DFT results

formula & space group & system & method & result & observed \\
\hline
ordered SnTe$_{0.5}$S$_{0.5}$ & #31 & temperature: 300 & r2SCAN+rVV10 & lattice thermal conductivity along the c axis at 300 K (BTE, r2SCAN) 1.03 W m⁻¹ K⁻¹ & - \\
stannite Cu$_{2}$CdSiTe$_{4}$ & #121 & temperature: 300 & DFT-r2SCAN & lattice thermal conductivity along the c axis at 300 K (BTE, r2SCAN) 4.23 W m⁻¹ K⁻¹ & - \\
K2TlGaSn4 & Cc & temperature: 300 & DFT-r2SCAN & lattice thermal conductivity along the c axis at 300 K (BTE, r2SCAN) 0.80 W m⁻¹ K⁻¹ & - \\
aluminum nitride (AlN) & #136 & temperature: 300 & DFT-r2SCAN & lattice thermal conductivity along the c axis at 300 K (BTE, r2SCAN) 320.48 W m⁻¹ K⁻¹ & AlN (phase not stated): thermal conductivity 266 W/(m K) (ceramic, 293 K, sintered 96 h at 1900 C with Y2O3, grain boundary phase eliminated, 0.04 wt% O, laser flash) \\
Y$_{2}$WMoB$_{8}$ & #26 & temperature: 300 & DFT-r2SCAN & lattice thermal conductivity along the c axis at 300 K (BTE, r2SCAN) 34.23 W m⁻¹ K⁻¹ & - \\
ScSnSbO6 & P42nm & temperature: 300 & DFT-r2SCAN & lattice thermal conductivity along the c axis at 300 K (BTE, r2SCAN) 29.06 W m⁻¹ K⁻¹; r2SCAN gain in phonon thermal conductivity at 300 K with all elements monoisotopic 2.5 % & - \\
Al$_{4}$Zr$_{3}$O$_{12}$ & #125 & temperature: 300 & DFT-r2SCAN & lattice thermal conductivity along the c axis at 300 K (BTE, r2SCAN) 7.23 W m⁻¹ K⁻¹ & - \\
Al$_{4}$Si$_{3}$O$_{12}$ & #122 & temperature: 300 & DFT-r2SCAN & lattice thermal conductivity along the c axis at 300 K (BTE, r2SCAN) 16.42 W m⁻¹ K⁻¹ & - \\
CaPt$_{3}$O$_{6}$ & #65 & temperature: 300 & DFT-r2SCAN & lattice thermal conductivity along the c axis at 300 K (BTE, r2SCAN) 50.41 W m⁻¹ K⁻¹ & - \\
In$_{2}$ThO$_{4}$ & #123 & temperature: 300 & DFT-r2SCAN & lattice thermal conductivity along the c axis at 300 K (BTE, r2SCAN) 9.75 W m⁻¹ K⁻¹ & - \\
Be$_{2}$SiAs$_{2}$Te & #119 & temperature: 300 & r2SCAN+rVV10 & lattice thermal conductivity along the c axis at 300 K (BTE, r2SCAN) 44.59 W m⁻¹ K⁻¹ & - \\
LiZnInP$_{2}$ & #115 & temperature: 300 & DFT-r2SCAN & lattice thermal conductivity along the c axis at 300 K (BTE, r2SCAN) 6.86 W m⁻¹ K⁻¹ & - \\
Be$_{4}$SiO$_{6}$ & #21 & temperature: 300 & DFT-r2SCAN & lattice thermal conductivity along the c axis at 300 K (BTE, r2SCAN) 86.07 W m⁻¹ K⁻¹ & - \\
Li2BaS2 & I4/mmm & temperature: 300 & r2SCAN+rVV10 & lattice thermal conductivity along the c axis at 300 K (BTE, r2SCAN) 4.10 W m⁻¹ K⁻¹ & - \\
stannite Cu$_{2}$HgSiTe$_{4}$ & - & temperature: 300 & r2SCAN+rVV10 & lattice thermal conductivity along the c axis at 300 K (BTE, r2SCAN) 2.15 W m⁻¹ K⁻¹ & - \\
yttrium tungstate (Y$_{2}$W$_{3}$O$_{12}$) & #2 & temperature: 300 & DFT-r2SCAN & lattice thermal conductivity along the c axis at 300 K (BTE, r2SCAN) 1.39 W m⁻¹ K⁻¹ & - \\
LiBeP & #186 & temperature: 300, grain: 20 & r2SCAN+rVV10 & lattice thermal conductivity along the c axis at 300 K (BTE, r2SCAN) 11.81 W m⁻¹ K⁻¹ & - \\
2H-aluminum phosphide & - & temperature: 300 & r2SCAN+rVV10 & lattice thermal conductivity along the c axis at 300 K (BTE, r2SCAN) 90.03 W m⁻¹ K⁻¹ & AlP (sphalerite, F-43m): thermal conductivity 92 W/(m K) (300 K) \\
Ag2CuAsS4 & I-42m & temperature: 300 & DFT-r2SCAN & lattice thermal conductivity along the c axis at 300 K (BTE, r2SCAN) 0.51 W m⁻¹ K⁻¹ & - \\
BaMgCdSb$_{2}$ & #62 & temperature: 300 & DFT-r2SCAN & lattice thermal conductivity along the c axis at 300 K (BTE, r2SCAN) 0.71 W m⁻¹ K⁻¹ & - \\
Cs3InAs2 & Pbca & temperature: 300 & r2SCAN+rVV10 & lattice thermal conductivity along the c axis at 300 K (BTE, r2SCAN) 0.24 W m⁻¹ K⁻¹ & - \\
potassium hexafluoronickelate(IV) (K$_{2}$NiF$_{6}$) & #164 & temperature: 300 & DFT-r2SCAN & lattice thermal conductivity along the c axis at 300 K (BTE, r2SCAN) 0.77 W m⁻¹ K⁻¹ & - \\
Ga2AlN3 & P3m1 & temperature: 300 & DFT-r2SCAN & lattice thermal conductivity along the c axis at 300 K (BTE, r2SCAN) 72.48 W m⁻¹ K⁻¹; r2SCAN gain in phonon thermal conductivity at 300 K with all elements monoisotopic 12.5 % & - \\
BP & R3m & temperature: 300 & DFT-r2SCAN & lattice thermal conductivity along the c axis at 300 K (BTE, r2SCAN) 318.89 W m⁻¹ K⁻¹ & BP (F-43m): thermal conductivity 350 W/(m K) (300 K) \\